Calculated properties

compound & space group & functional & remark & result & measured \\
\hline
TlGa$_2$(OH)$_6$F$_3$ & P$\bar{3}$c1 & HSE06+D3 & - & calculated least direct gap 4.32 eV; calculated band gap with spin-orbit coupling 4.31 eV; density 4.95 g/cm³; energy above competing phases 45 meV/atom & - \\
Dy2O2(O2) & C2/m & HSE & 4f levels left out & calculated least direct gap 5.92 eV; calculated band gap with spin-orbit coupling 5.65 eV & - \\
Ge$_5$Si$_{67}$As$_6$ & Cm & HSE & - & calculated least direct gap 0.62 eV; calculated band gap with spin-orbit coupling 0.54 eV; density 2.78 g/cm³; energy above competing phases 35 meV/atom & - \\
beta-VO(PO$_4$) & Pnma & HSE & - & calculated least direct gap 3.36 eV & - \\
Zr$_2$TiGeO$_8$ & I$\bar{4}$2m & HSE & - & calculated least direct gap 3.97 eV; calculated band gap with spin-orbit coupling 3.96 eV & - \\
NbReO$_6$ & P$\bar{1}$ & HSE & - & calculated least direct gap 2.80 eV; calculated band gap with spin-orbit coupling 2.37 eV & - \\
CaPb$_2$MgO$_6$ & R3 & HSE & - & calculated least direct gap 2.64 eV & - \\
Sb$_2$SiO$_5$ & P2$_1$ & HSEsol & - & calculated least direct gap 4.69 eV; calculated band gap with spin-orbit coupling 4.37 eV; density 4.44 g/cm³; energy above competing phases 65 meV/atom & - \\
(H3O)2SnCl6·8H2O & P21/c & HSE & - & calculated least direct gap 4.75 eV; calculated band gap with spin-orbit coupling 4.65 eV & - \\
LiSr$_2$AgSe$_2$F$_2$ & P$\bar{4}$m2 & HSE & - & calculated least direct gap 2.80 eV; calculated band gap with spin-orbit coupling 2.71 eV; density 5.09 g/cm³; energy above competing phases 19 meV/atom & - \\
weberite-type Na$_2$Te$_2$O$_7$ & - & HSE & - & calculated least direct gap 2.71 eV; calculated band gap with spin-orbit coupling 2.70 eV & - \\
BaGeF$_6$ & R$\bar{3}$m & HSE & - & calculated least direct gap 8.56 eV & - \\
GeO$_2$ & Ia$\bar{3}$ & HSE & - & calculated least direct gap 5.01 eV & GeO2 (rutile, P42/mnm): band gap = 4.68 eV (10 K, optical absorption) \\
Zr$_3$O$_3$N$_2$ & C2/c & r²SCAN & - & calculated least direct gap 2.36 eV & - \\
NaAlSiTeSe$_3$ & P1 & HSE & - & calculated least direct gap 2.55 eV; calculated band gap with spin-orbit coupling 2.54 eV & - \\
Na$_2$Mg$_2$NiGa$_4$Al$_{18}$Ti$_2$O$_{41}$ & Cm & HSE & - & calculated least direct gap 1.33 eV & - \\
BaHgO$_2$ & P6$_3$/mcm & HSE & - & calculated least direct gap 3.79 eV; calculated band gap with spin-orbit coupling 3.70 eV; density 7.03 g/cm³; energy above competing phases 136 meV/atom & - \\
CsBH$_4$ & F$\bar{4}$3m & HSE & - & calculated least direct gap 6.86 eV & - \\
SrNdGaO$_4$ & Cmcm & HSE & 4f levels left out & calculated least direct gap 4.86 eV & - \\
RbNbO$_3$ & P4mm & HSE & - & calculated least direct gap 3.74 eV & - \\
Li$_2$MoTe$_2$ & R$\bar{3}$c & HSE & - & calculated least direct gap 1.98 eV & - \\
InSe$_2$ & C2/m & HSE & - & calculated least direct gap 1.19 eV & - \\
KY$_2$(CN)(CN$_2$)$_3$ & P2$_1$/m & HSE & - & calculated least direct gap 3.54 eV & - \\
zircon-type AmSiO$_4$ & - & HSE & - & calculated least direct gap 2.03 eV & - \\
MgZn2Be3S6 & Pc & HSE & - & calculated least direct gap 4.74 eV & - \\
CsNbTeO$_6$ & Ima2 & r²SCAN & - & calculated least direct gap 3.31 eV & - \\
LiSbN2 & I41/amd & HSE & - & calculated least direct gap 2.89 eV; calculated band gap with spin-orbit coupling 1.98 eV & - \\
SiAs$_2$O$_5$ & Cmc2$_1$ & HSE & - & calculated least direct gap 5.84 eV; calculated band gap with spin-orbit coupling 5.61 eV & - \\
Ba$_3$Ge$_4$Se & Pnma & HSE & - & calculated least direct gap 1.67 eV; calculated band gap with spin-orbit coupling 1.51 eV & - \\
Rb5Ba3WSb3O16 & P1 & HSE & - & calculated least direct gap 4.71 eV; calculated band gap with spin-orbit coupling 4.72 eV & - \\
Bi$_8$Ge$_3$O$_{18}$ & P1 & HSE & - & calculated least direct gap 3.70 eV & - \\
LaWN$_3$ & Pna2$_1$ & HSE & - & calculated least direct gap 1.51 eV; calculated band gap with spin-orbit coupling 1.51 eV; density 9.45 g/cm³; energy above competing phases 6 meV/atom & LaWN3 (R3c): smallest direct gap = 2.2 eV (powder), band gap = 1.2 eV (powder) \\